{"compound": "Sr2Lu6O11", "space_group": "C2/m, #12", "method": "HSE06", "computed E_gap [eV]": 5.32}
{"compound": "CoPtF6", "space_group": "R-3, #148", "method": "r2SCAN", "computed E_gap [eV]": 1.38}
{"compound": "NaLa5S8", "space_group": "I-4", "method": "HSE06", "computed E_gap [eV]": 2.85}
{"compound": "hexagonal Mn3Ge", "method": "r2SCAN", "computed E_gap [eV]": 0.00, "measured": "Mn3Ge (phase not stated): band gap = 0 eV (a metal, no gap)"}
{"compound": "Bi2Mn2O7", "space_group": "Fd-3m, #227", "method": "r2SCAN+U", "computed E_gap [eV]": 1.07}
{"compound": "Sr2CaSnSe4", "space_group": "P4/mmm", "method": "HSE06", "computed E_gap [eV]": 0.75}
{"compound": "La3Ac2Sb3As", "space_group": "P63/mcm", "method": "r2SCAN", "computed E_gap [eV]": 0.00}
{"compound": "Y(OH)2Cl", "space_group": "P21/m", "method": "HSE06", "computed E_gap [eV]": 6.20}
{"compound": "Na2B4O6(C2O4)", "space_group": "P1, #1", "method": "HSE06", "computed E_gap [eV]": 5.03}
{"compound": "bismuth triiodide", "space_group": "Pnma, #62", "method": "PBE", "computed E_gap [eV]": 2.80, "measured": "BiI3 (R-3): band gap = 1.69 eV (optical absorption)"}
{"compound": "Rb3AgO2", "space_group": "C2/c", "method": "HSE06", "computed E_gap [eV]": 2.50}
{"compound": "RbNi(SeH)Se", "space_group": "Cmce, #64", "method": "HSE06", "computed E_gap [eV]": 1.96}
{"compound": "NaNbF6", "space_group": "Fm-3m", "method": "r2SCAN+U", "computed E_gap [eV]": 6.17}
{"compound": "ScCoSi", "space_group": "P63/mmc", "method": "r2SCAN", "computed E_gap [eV]": 0.00}
{"compound": "lithium orthotitanate", "space_group": "Fmm2, #42", "method": "r2SCANh", "computed E_gap [eV]": 6.27}
{"compound": "AcNbO4", "space_group": "I41/a, #88", "method": "DD-r2SCANH with spin-orbit coupling", "computed E_gap [eV]": 7.11}
{"compound": "FeReO4", "space_group": "I41md, #109", "method": "r2SCAN+U", "computed E_gap [eV]": 0.00}
{"compound": "orthorhombic lanthanum gallate", "method": "HSE06", "computed E_gap [eV]": 5.45, "measured": "band gap = 4.4 eV"}
{"compound": "ThOs2Ge2", "space_group": "P4/nmm, #129", "method": "r2SCAN", "computed E_gap [eV]": 0.00}
{"compound": "Cs2LiCeBr6", "space_group": "Fm-3m", "method": "r2SCAN+U", "computed E_gap [eV]": 2.12}
{"compound": "tetragonal bismuth oxyiodide", "method": "an optimally tuned hybrid with spin-orbit coupling", "computed E_gap [eV]": 2.27, "measured": "band gap = 1.89 eV (matlockite (PbFCl type), single crystal, indirect)"}
{"compound": "PdSiBr7", "space_group": "P-1, #2", "method": "HSE06", "computed E_gap [eV]": 1.42}
{"compound": "NiCrO3", "space_group": "R-3, #148", "method": "HSE06", "computed E_gap [eV]": 1.87}
{"compound": "NiCoO2", "space_group": "P4/mmm, #123", "method": "r2SCAN+U", "computed E_gap [eV]": 2.72}
{"compound": "thallium cadmium triiodide", "space_group": "Pnma, #62", "method": "HSEsol", "computed E_gap [eV]": 2.83}
{"compound": "LuBiF6", "space_group": "Pmc21, #26", "method": "HSE06", "computed E_gap [eV]": 6.48}
{"compound": "Mn2F5", "space_group": "C2/c, #15", "method": "r2SCAN+U+rVV10", "computed E_gap [eV]": 0.65}
{"compound": "silver thiophosphate", "space_group": "Pmn21, #31", "method": "HSE06", "computed E_gap [eV]": 2.25, "measured": "band gap = 2.43 eV (powder, diffuse reflectance)"}
{"compound": "Zn2SiTe4", "space_group": "I-42m, #121", "method": "HSE06", "computed E_gap [eV]": 1.95}
{"compound": "BeIn2Te4", "space_group": "I-4, #82", "method": "r2SCAN", "computed E_gap [eV]": 1.40}
{"compound": "MgZrOsSn", "space_group": "F-43m, #216", "method": "HSE06", "computed E_gap [eV]": 1.03}
{"compound": "BaPb3", "space_group": "Pm-3m", "method": "r2SCAN", "computed E_gap [eV]": 0.00, "measured": "BaPb3 (R-3m): band gap = 0 eV (a metal, no gap)"}